Calculated properties

With r²SCAN, we obtain for AcB2BrO4 (P-1) a theoretical lowest direct energy gap with spin–orbit effects of 5.24 eV. With r²SCAN+rVV10, we obtain for As3PaRa2 (C2/m) a theoretical lowest direct energy gap with spin–orbit effects of 0.86 eV. With r²SCAN, we obtain for Na8O18Si6Sn (R-3m) a theoretical lowest direct energy gap with spin–orbit effects of 4.95 eV. Calculations on SrBi2O(BO3)2 (P63/m) with r²SCAN+rVV10 yield a theoretical lowest direct energy gap with spin–orbit effects of 2.73 eV. With r²SCAN+rVV10, we obtain for Ba2I6Sr (P-62m) a theoretical lowest direct energy gap with spin–orbit effects of 2.85 eV. Calculations on C14H10F4I2N6 (P21/c) with r²SCAN+rVV10 yield a theoretical lowest direct energy gap with spin–orbit effects of 2.83 eV. With r²SCAN+rVV10, we obtain for Cl3OPt (P2/c) a theoretical lowest direct energy gap with spin–orbit effects of 1.25 eV. Calculations on BrHfI5Rb2 (I4mm) with r²SCAN+rVV10 yield a theoretical lowest direct energy gap with spin–orbit effects of 2.05 eV. Calculations on Ag3TaSe3S (R3m) with r²SCAN+rVV10 yield a theoretical lowest direct energy gap with spin–orbit effects of 2.30 eV. With r²SCAN, we obtain for I3Li6N (I4/m) a theoretical lowest direct energy gap with spin–orbit effects of 3.22 eV. With r²SCAN+rVV10, we obtain for AsI5Na2 (Cm) a theoretical lowest direct energy gap with spin–orbit effects of 1.09 eV. Calculations on ordered Rb1.5Na0.5AgBi (Pm) with r²SCAN+rVV10 yield a theoretical lowest direct energy gap with spin–orbit effects of 0.91 eV. With r²SCAN+rVV10, we obtain for Cl6InTlZn (P312) a theoretical lowest direct energy gap with spin–orbit effects of 3.51 eV. With r²SCAN, we obtain for HfO3Yb (Pnma) a theoretical lowest direct energy gap with spin–orbit effects of 0.34 eV. With r²SCAN+rVV10, we obtain for C9H11Cl3N6Pt (P21/m) a theoretical lowest direct energy gap with spin–orbit effects of 2.73 eV. Calculations on Ca11AlBi9 (Iba2) with r²SCAN+rVV10 yield a theoretical lowest direct energy gap with spin–orbit effects of 0.61 eV. With r²SCAN, we obtain for Bi3I2O4Rb (Amm2) a theoretical lowest direct energy gap with spin–orbit effects of 1.80 eV. With r²SCAN+rVV10, we obtain for K2Zn2BiSb (P-6m2) a theoretical lowest direct energy gap with spin–orbit effects of 0.28 eV. Calculations on In2O5Ra2 (Ima2) with r²SCAN yield a theoretical lowest direct energy gap with spin–orbit effects of 1.17 eV. With r²SCAN, we obtain for AcBaN4Tc (P21/m) a theoretical lowest direct energy gap with spin–orbit effects of 2.25 eV. With r²SCAN+rVV10, we obtain for ClCsO6Sb4 (P6/mmm) a theoretical lowest direct energy gap with spin–orbit effects of 3.37 eV. With r²SCAN, we obtain for N2OTaY (P1) a theoretical lowest direct energy gap with spin–orbit effects of 2.19 eV. Measurements on N2OTaY (alloy, Pnma) find a band gap of 2.1 eV (diffuse reflectance). Calculations on ZnSbBO5 (C2/c) with r²SCAN yield a theoretical lowest direct energy gap with spin–orbit effects of 3.23 eV. With r²SCAN+rVV10, we obtain for Li2Ga2Te3Se (C2) a theoretical lowest direct energy gap with spin–orbit effects of 2.09 eV. Calculations on GeO6PaSc (P-31c) with r²SCAN yield a theoretical lowest direct energy gap with spin–orbit effects of 3.12 eV. With r²SCAN, we obtain for Ag2CdF6Tl2 (C2/m) a theoretical lowest direct energy gap with spin–orbit effects of 2.89 eV. Calculations on AgCl6LiTe (P-31c) with r²SCAN+rVV10 yield a theoretical lowest direct energy gap with spin–orbit effects of 2.40 eV. Calculations on Ag3Te4TiTl (P-43m) with r²SCAN+rVV10 yield a theoretical lowest direct energy gap with spin–orbit effects of 1.56 eV. With r²SCAN, we obtain for CaF8Li2Pb (I-4) a theoretical lowest direct energy gap with spin–orbit effects of 3.92 eV. With r²SCAN+rVV10, we obtain for Cl6Ge2RbTl (C2/c) a theoretical lowest direct energy gap with spin–orbit effects of 3.44 eV. With r²SCAN+rVV10, we obtain for Li3Te8TiY3 (R-3m) a theoretical lowest direct energy gap with spin–orbit effects of 0.20 eV. With r²SCAN+rVV10, we obtain for AcBa3Sb3 (Cc) a theoretical lowest direct energy gap with spin–orbit effects of 0.78 eV.